We ran r2SCAN on Cs4Pb3GeBr12 in Im-3m and found that its D_calc is 4.549 g/cc, its mean distance to the closest neighbouring atom is 3.124 Å, its length of lattice vector a is 11.68 Å and its mean Ge-site bond distance (CN = 6) is 2.810 Å.
When Hg3Mg3S8Zn2 in C2/m is calculated with r2SCAN, the D_calc is 5.330 g/cc, the mean distance to the closest neighbouring atom is 2.402 Å, the length of lattice vector a is 27.20 Å, the unit-cell edge length b is 3.700 Å, the c is 6.579 Å and the conventional unit-cell parameter β is 92.16 °.
When Co2FeGe (Fm-3m) is measured, a = 5.743 Å (powder X-ray diffraction). We ran PBEsol on Heusler Co2FeGe and found that its D_calc is 8.998 g/cc, its mean distance to the closest neighbouring atom is 2.453 Å, its length of lattice vector a is 5.666 Å and its mean Fe-site bond distance (CN = 8) is 2.453 Å.
In experiments on IrO2 (P42/mnm), the density is 11.7 g/cm³. When pyrite-type IrO2 is calculated with r2SCAN, the D_calc is 12.81 g/cc, the mean distance to the closest neighbouring atom is 1.997 Å, the length of lattice vector a is 4.881 Å and the minimum nearest-neighbour distance for Ir is 1.997 Å.
We ran PBE on TiSiCO6 in P2 and found that its D_calc is 2.493 g/cc, its mean distance to the closest neighbouring atom is 1.514 Å, its length of lattice vector a is 4.788 Å, its unit-cell edge length b is 5.570 Å, its c is 5.122 Å and its conventional unit-cell parameter β is 116.2 °.
When Rb2TaNbO6 in P4/mmm is calculated with PBE, the D_calc is 6.663 g/cc, the mean distance to the closest neighbouring atom is 2.202 Å, the length of lattice vector a is 4.069 Å, the c is 8.139 Å and the mean Rb-site bond distance (CN = 12) is 2.877 Å.
We ran PBE on CdMg2O3 in P3m1 and found that its D_calc is 4.232 g/cc, its mean distance to the closest neighbouring atom is 2.020 Å, its length of lattice vector a is 3.356 Å, its c is 8.408 Å and its mean Mg-site bond distance (CN = 4) is 2.021 Å.
When AuInSb2 in P3m1 is calculated with PBE, the D_calc is 7.030 g/cc, the mean distance to the closest neighbouring atom is 2.742 Å, the length of lattice vector a is 4.383 Å, the c is 7.884 Å and the mean Au-site bond distance (CN = 4) is 2.717 Å.
When BiF12Li2Sb in P-1 is calculated with PBE, the D_calc is 4.088 g/cc, the mean distance to the closest neighbouring atom is 1.988 Å, the unit-cell edge length b is 5.590 Å and the mean Sb-site bond distance (CN = 6) is 1.921 Å.
As measured, unstrained NSc (cubic, Fm-3m) has a density of 4.21 g/cm³ (theoretical (fully dense) density). We ran PBE on cubic NSc (uniaxially strained by +2% along [001]) and found that its D_calc is 4.231 g/cc, its mean distance to the closest neighbouring atom is 2.244 Å, its minimum distance from Sc to its nearest neighbors is 2.244 Å, its distance from scandium to the furthest atom in its first coordination sphere is 2.298 Å and its ⟨ε_⊥⟩ is -0.402 %.
When O6Pb2SnZr in R3m (at 7.5 GPa) is calculated with PBEsol, the D_calc is 8.880 g/cc, the mean distance to the closest neighbouring atom is 2.101 Å and the minimum nearest-neighbour distance for Pb is 2.464 Å.
When BeHgTe4Zn2 in P-4m2 (Pmm2 ordered phase, 57% dissimilar pairs) is calculated with PBEsol, the D_calc is 6.319 g/cc and the mean distance to the closest neighbouring atom is 2.591 Å.
When unstrained O3W (P21/c) is measured, the density is 7.16 g/cm³. We ran PBEsol on cubic O3W (biaxial ε_∥ = -0.75%, (110) plane) and found that its D_calc is 7.074 g/cc, its mean distance to the closest neighbouring atom is 1.893 Å, its minimum distance from W to its nearest neighbors is 1.886 Å, its distance from tungsten to the furthest atom in its first coordination sphere is 1.899 Å and its (110) out-of-plane strain is 0.585 %.
Measurements on AsKMn (P4/nmm) find a = 4.391, c = 7.791 Å (neutron powder diffraction). We ran PBEsol on AsKMn in P4/nmm and found that its D_calc is 4.016 g/cc, its mean distance to the closest neighbouring atom is 2.758 Å, its length of lattice vector a is 4.175 Å, its c is 8.016 Å and its mean As-site bond distance (CN = 4) is 2.507 Å.
We ran r2SCAN on In3PBi2 in P3m1 and found that its D_calc is 6.460 g/cc, its mean distance to the closest neighbouring atom is 2.739 Å, its length of lattice vector a is 4.569 Å, its c is 11.28 Å and its mean Bi-site bond distance (CN = 4) is 2.875 Å.
As measured, Ag2O4S (Fddd) has a density of 5.45 g/cm³ (orthorhombic, 302.4 K). When orthorhombic Ag2O4S in Fddd is calculated with PBEsol, the D_calc is 5.489 g/cc, the mean distance to the closest neighbouring atom is 1.719 Å and the mean Ag-site bond distance (CN = 6) is 2.517 Å.
We ran LDA on Ge2HfO6Zr in P4/mmm and found that its D_calc is 6.407 g/cc, its mean distance to the closest neighbouring atom is 2.184 Å, its length of lattice vector a is 4.045 Å, its c is 8.093 Å and its mean Hf-site bond distance (CN = 6) is 2.018 Å.
When GaInSe2Te in P3m1 is calculated with r2SCAN+D3(BJ), the D_calc is 6.144 g/cc, the mean distance to the closest neighbouring atom is 2.706 Å, the length of lattice vector a is 3.915 Å, the c is 28.72 Å and the mean In-site bond distance (CN = 6) is 2.811 Å.
We ran PBEsol on CHf3N in R-3 and found that its D_calc is 13.37 g/cc, its mean distance to the closest neighbouring atom is 2.237 Å, its length of lattice vector a is 5.567 Å, its c is 15.59 Å and its mean Hf-site bond distance (CN = 4) is 2.257 Å.
In experiments on CuS (covellite, P63/mmc), the density is 4.68 g/cm³ (specific gravity). In experiments on CuS (zincblende, F-43m), a = 5.387 Å (film, electron diffraction). We ran r2SCAN+D3(BJ) on CuS in F-43m and found that its D_calc is 4.699 g/cc, its mean distance to the closest neighbouring atom is 2.222 Å, its length of lattice vector a is 5.132 Å and its minimum nearest-neighbour distance for Cu is 2.222 Å.
We ran PBEsol on O7RhSr3Zr in I4mm and found that its D_calc is 5.705 g/cc, its mean distance to the closest neighbouring atom is 2.132 Å, its length of lattice vector a is 4.020 Å, its c is 20.49 Å and its mean Rh-site bond distance (CN = 6) is 2.001 Å.
We ran PBE on HfMg2O6Sn in R3 and found that its D_calc is 6.314 g/cc, its mean distance to the closest neighbouring atom is 2.054 Å, its length of lattice vector a is 5.306 Å, its c is 14.30 Å and its mean Mg-site bond distance (CN = 3) is 2.064 Å.
Experimentally, GeTe (R3m) has a density of 6.2 g/cm³. When GeTe in F-43m is calculated with rVV10, the D_calc is 4.284 g/cc, the mean distance to the closest neighbouring atom is 2.932 Å, the length of lattice vector a is 6.771 Å and the minimum nearest-neighbour distance for Ge is 2.932 Å.
We ran PBE on C2Ge2HfSi3 in P3m1 and found that its D_calc is 5.987 g/cc, its mean distance to the closest neighbouring atom is 2.144 Å, its length of lattice vector a is 3.130 Å, its c is 14.12 Å and its mean Hf-site bond distance (CN = 10) is 3.004 Å.